DFT results

crystal	space group	case	functional	result	experimental value
monoclinic BiIn3Te	No. 11	-	HSE06	calculated SOC-corrected band gap 0.00 eV	-
triclinic Li2CrVP4O14	No. 1	-	r2SCAN+U	convex hull distance ΔE_hull 0.0 meV atom⁻¹; ρ_calc 3.02 g/cm³	-
monoclinic RuCuBaO5	No. 15	99Ru Mössbauer spectrum	r²SCAN	Ru IS vs. Ru metal 0.24 mm/s; Ru quadrupole coupling constant 0.49 mm/s; V_zz at the Ru nucleus 6.34 ×10²¹ V/m²; Ru quadrupolar asymmetry parameter η_Q 0.54	-
hexagonal Sn2In3RuSc3	No. 189	-	r²SCAN	absorption cross section per particle volume (C_abs/V) for a small sphere immersed in water, 400 to 700 nm 9.0 μm²/μm³; absorption cross section per particle volume (C_abs/V) for a small sphere immersed in water, 700 to 1350 nm 4.1 μm²/μm³	-
tetragonal NpF5	No. 87	-	HSE06	calculated min. direct gap 3.76 eV	-
BaMg2Sn2O7	I4/mmm	-	HSE06	calculated E_gap 3.20 eV	-
monoclinic K2MgN4H8	No. 14	-	HSE06	calculated min. direct gap 3.96 eV; calculated SOC-corrected band gap 3.96 eV	-
N3H	Cc	-	HSE06	calculated E_gap 5.43 eV	-
triclinic Pu3Rb2AsO12	No. 2	-	r2SCAN+U	convex hull distance ΔE_hull 137 meV atom⁻¹; ρ_calc 6.23 g/cm³	-
monoclinic Pt2NiRb2O6	No. 12	-	r2SCAN+U	magnetization 0.15 T	-
cubic Co6Nb2B	No. 225	-	r²SCAN	unscreened Drude plasma energy 2.42 eV; position of the lowest plasmon resonance 12.22 eV; solar absorptance of an opaque sample 39 %; fraction of daylight transmitted by a 10-nm-thick film 9 %; average interband ε₂ between 800 and 2500 nm 38	-
tetragonal PtB	No. 139	-	r²SCAN	formation energy -0.23 eV/atom	-
monoclinic MnWP	No. 11	-	r²SCAN	DOS at the Fermi level 0.61 per eV per atom	-
monoclinic SrBaSb2	No. 8	-	r2SCAN+rVV10	ρλ along the worst axis 407 ×10⁻¹⁶ Ω m²	-
Sc2Pt2Ga	Immm	-	r²SCAN	CIE L* 71; redness (a*) 5; CIELAB b* (+ yellow, − blue) 4; C* 7	-
monoclinic BeYTlF6	No. 11	-	r²SCAN	calculated E_gap 5.95 eV	-
Zr4GaP	P4/mcc	-	r²SCAN	average net Bader charge per Zr atom 0.78 e; average net Bader charge per Ga atom -1.47 e; average net Bader charge per P atom -1.65 e	-
Rb2Li2CeS4	C2/m	-	r2SCAN+rVV10	energy separation ΔE to the next valence band 0.18 eV	-
CsMnZr6I14	Cmce	-	r2SCAN+SOC	hole-band spin splitting 0.00 meV; valence-band spin-splitting constant 0.00 eV Å; SOC-induced conduction-band spin splitting 0.00 meV; linear spin-splitting coefficient of the conduction band 0.00 eV Å	-
monoclinic TaZr2Se6	No. 12	-	r2SCAN+rVV10	PDOS(E_F) of zirconium 4d orbitals per eV per atom of Zr 0.50; PDOS(E_F) of tantalum 5d orbitals per eV per atom of Ta 1.00; PDOS(E_F) of selenium 4p orbitals per eV per atom of Se 0.11	-
cubic TlNaCs2Br6	No. 225	-	HSE06	calculated E_gap 1.93 eV	-
orthorhombic In4Cu2La	No. 62	-	r²SCAN	calculated E_gap 0.00 eV	-
CsInO2	Pna21	-	r²SCAN	energy separation ΔE to the next valence band 0.00 eV	-
hexagonal SnAuDy	No. 186	-	r²SCAN	interband part of Im ε(ω) at a photon energy of 3 eV 14; interband part of Im ε(ω) at a photon energy of 5 eV 8.2	-
tetragonal Bi2EuO4I	No. 123	-	HSE06	calculated E_gap 2.13 eV	-
tetragonal AgCo3Sc4	No. 123	-	r²SCAN	V_zz at the Ag nucleus -6.74 ×10²¹ V/m²; Ag quadrupolar asymmetry parameter η_Q 0.00	-
orthorhombic CaCoAsO5H	No. 19	-	r2SCAN+U	average volume per atom 11.1 Å3/atom	volume 11.07 Å³/atom (273 K, diffraction)
Li6CoV(CO3)2(PO4)2	Pm	-	r2SCAN+U	formation energy -2.24 eV/atom	-
hexagonal In2Y	No. 191	-	r²SCAN	absorption cross section per particle volume (C_abs/V) for a small sphere immersed in water, 400 to 700 nm 13 μm²/μm³; absorption cross section per particle volume (C_abs/V) for a small sphere immersed in water, 700 to 1350 nm 4.7 μm²/μm³	-
tetragonal Zn4Cu2Ca	No. 139	-	r²SCAN	R(450 nm) 53 %; R(550 nm) 52 %; R(633 nm) 53 %; R(650 nm) 57 %	-
tetragonal Zn3Au13	No. 99	-	r²SCAN	Fermi-level density of states g(E_F) in the presence of SOC 0.27 per eV per atom	-
orthorhombic ScY3	No. 25	-	r²SCAN	R(450 nm) 58 %; R(550 nm) 53 %; R(633 nm) 54 %; R(650 nm) 53 %	-